Calculated properties

monoclinic NiCo2CuSn4 (C2/m) by SG4 → average DOS within approximately ±0.2 eV of the Fermi level 0.626 states/eV per atom
Cu2Co2TeO6 (C2/m) by LDA+U → maximum local spin moment 2.619 Bohr magnetons
monoclinic GaAl5P4As2 (Cm), under biaxial strain of -2% in the (001) plane by GFN1-xTB (tight binding) → E_strained − E_unstrained 6.696 meV atom⁻¹, mean in-plane stress (negative in compression) -2.564 GPa
tetragonal ScPt5As (P4/mmm), in the unit cell of ScPt5P by MACE-MPA-0 (machine-learned potential) → compression modulus 265 GPa
orthorhombic Mg3OSe2 (Immm) by hybrid DFT (HSE06) → ΔEf -1.6 eV/atom
orthorhombic CaLaAlSn (Amm2) by DFT (r2SCAN) → average DOS within approximately ±0.2 eV of the Fermi level 0.507 states/eV per atom, avg. Fermi velocity vF 3.250 10⁵ m/s, Voigt–Reuss–Hill shear modulus 29.84 GPa, Hill-averaged Young's modulus 74.34 GPa, VRH Poisson's ratio 0.246, isotropic aggregate VP 4.460 km s⁻¹
tetragonal Sr3Zn (P4/mmm) by DFT (r2SCAN) → unit cell dimension a 4.002 Å, c lattice constant 10.45 Å, calculated density 3.256 g/cm³, nearest-neighbor distance averaged over all atoms 3.538 Å, d_min(Zn–first shell) 3.384 Å, largest Zn–ligand distance in the first coordination shell 3.384 Å
Fe3CoPt4 (C2/m) by DFT (r2SCAN) (remark: doubtful: it includes the strain energy of another functional's geometry) → ΔEf -0.3 eV/atom
triclinic C5H9Br4Hg2NO2 (P1), in the unit cell of C5H9Cl4Hg2NO2 by r2SCAN+rVV10 → orientationally averaged effective hole mass (harmonic average) 1.453 mₑ
triclinic SeS (P1), at p = 3 GPa by rev-vdW-DF2 (remark: doubtful: it relaxed to a cell whose proportions differ from the given one's by over 8%) → electron effective mass 0.16 mₑ
triclinic C3H3N7S3 (P-1), at p = 1.5 GPa by HSE06+D3 → calculated electronic band gap 1.6 eV
rhombohedral In3GaN4 (R-3m), at p = 5 GPa by hybrid DFT (HSE06) → cell volume per atom 11 Å3/atom
monoclinic NiPtBi3 (P2_1/m), uniaxial [001] strain of +1.5% by SG4 → average DOS within approximately ±0.2 eV of the Fermi level 0.496 states/eV per atom
monoclinic CH7P7O4 (Pc), at p = 1.5 GPa by HSEsol → calculated electronic band gap 1.8 eV
monoclinic AgTe2O5 (C2/c) by TM (remark: doubtful: it includes the strain energy of another functional's geometry) → ΔEf -0.9 eV/atom
tetragonal Ti2FePdSb2 (I-42d), at p = 2.5 GPa by DFT (r2SCAN) → cell volume per atom 18 Å3/atom
tetragonal Co4Pt5Zn (P4/mmm) by DFT (LDA) → compression modulus 263 GPa
hexagonal In2SnAs (P6_3/mmc) by MACE-MPA-0 (machine-learned potential) → cell volume per atom 26 Å3/atom
trigonal Na2SrSe2 (P-3m1), +2% biaxial strain in (11-20), no Poisson relaxation by DFT (r2SCAN) → electron effective mass 0.25 mₑ
monoclinic SnHg5S6 (P2/m) by mBEEF → calculated electronic band gap 0.0 eV
orthorhombic Si3C2Ge (C222) by DFT-PBEsol → ΔEf 0.2 eV/atom
orthorhombic VMnCoPt (Pmmm) by GAM (remark: doubtful) → average DOS within approximately ±0.2 eV of the Fermi level 0.827 states/eV per atom, avg. Fermi velocity vF 2.890 10⁵ m/s, spin polarization near EF -81.37 %, maximum local spin moment 3.014 Bohr magnetons, magnetocrystalline anisotropy energy (positive for an easy axis) -0.359 meV atom⁻¹, Ku -4.740 MJ/m³
tetragonal HfTiRu3 (P4mm) by DFT-PBEsol → cell volume per atom 15 Å3/atom
trigonal Cd2Mg4Se3Te3 (P3m1) by DFT (r2SCAN) → compression modulus 44 GPa
orthorhombic Cu3AsSeS3 (Ama2) by vdW-DF2 (remark: doubtful: it includes the strain energy of another functional's geometry) → ΔEf -0.2 eV/atom
rhombohedral Nb2PtAl3 (R-3m) by hybrid DFT (HSE06) → calculated electronic band gap 0.0 eV
orthorhombic MgHg3Se2Te2 (Cmm2) by BEEF-vdW → ΔEf -0.3 eV/atom
tetragonal Nb3Zn2 (I4/mmm) by DFT (LDA) → average DOS within approximately ±0.2 eV of the Fermi level 0.841 states/eV per atom
triclinic C10H12As2O4 (P-1) by HSE06+D3 (remark: doubtful) → orientationally averaged effective hole mass (harmonic average) 5.128 mₑ
La2WO6 (Pmn21), -1.5% biaxial strain in the (001) plane by optB88-vdW → cell volume per atom 15 Å3/atom; vs lab value: unstrained La2WO6 (Pmn21): volume = 15.04 Å³/atom (298 K, diffraction)
CsLi2Cl3 (P-4m2) by DFT-PBEsol → ΔEf -1.9 eV/atom
tetragonal Rh5Pt4 (I4/mmm) by DFT (r2SCAN) → average DOS within approximately ±0.2 eV of the Fermi level 1.685 states/eV per atom